{"formula": "NaCaCdAs", "sg": "F-43m", "xc": "PBEsol+D3(BJ)", "volume [Å³/atom]": 22.1}
{"formula": "CoPt4", "sg": "I4/m", "xc": "OFR2", "volume [Å³/atom]": 14.4}
{"formula": "Ga5Al2NAs6", "sg": "R3m", "xc": "DFT-r2SCAN", "volume [Å³/atom]": 21.2}
{"formula": "WC-type ZrSe", "xc": "DFT (LDA)", "volume [Å³/atom]": 19.1}
{"formula": "ideal beta-cristobalite GaPO4", "xc": "DFT-PBEsol", "volume [Å³/atom]": 18.8, "observed": "GaPO4 (P3121): volume = 12.60 Å³/atom (173 K, diffraction)"}
{"formula": "KSeAsS", "sg": "Cc", "xc": "MACE-MPA-0 (machine-learned potential)", "volume [Å³/atom]": 33.8}
{"formula": "HgSnAs2", "sg": "I-42d", "xc": "PET-OMat-S (machine-learned potential)", "volume [Å³/atom]": 29.9}
{"formula": "SrAl2Se4", "sg": "I422", "xc": "DFT-PBEsol", "volume [Å³/atom]": 26.0}
{"formula": "NaZn2GaO4", "sg": "I-42m", "xc": "DFT-r2SCAN", "volume [Å³/atom]": 12.2}
{"formula": "BeHg4Se5", "sg": "I-4", "case": "+2% biaxial strain in the (001) plane", "xc": "PET-OMAD-S (machine-learned potential)", "volume [Å³/atom]": 26.1}
{"formula": "τ-MnAl", "sg": "P4/mmm", "case": "-0.8% biaxial strain in the (110) plane", "xc": "SCAN", "volume [Å³/atom]": 13.0}
{"formula": "Cu3Al5", "sg": "P2/m", "xc": "DFT-PBEsol", "volume [Å³/atom]": 14.0}
{"formula": "CaGa2SiP4", "sg": "I-42m", "xc": "OFR2", "volume [Å³/atom]": 21.8}
{"formula": "2H delafossite CuAlO2", "case": "-4.5% uniaxial strain along [1-100]", "xc": "DFT-PBEsol", "volume [Å³/atom]": 9.6, "observed": "unstrained CuAlO2 (P63/mmc): volume = 9.99 Å³/atom (diffraction)"}
{"formula": "BePbS2", "sg": "Pmc2_1", "xc": "PBEsol+U", "volume [Å³/atom]": 22.4}
{"formula": "TaPdRhAl", "sg": "I4/mmm", "xc": "PET-OMAD-S (machine-learned potential)", "volume [Å³/atom]": 14.5}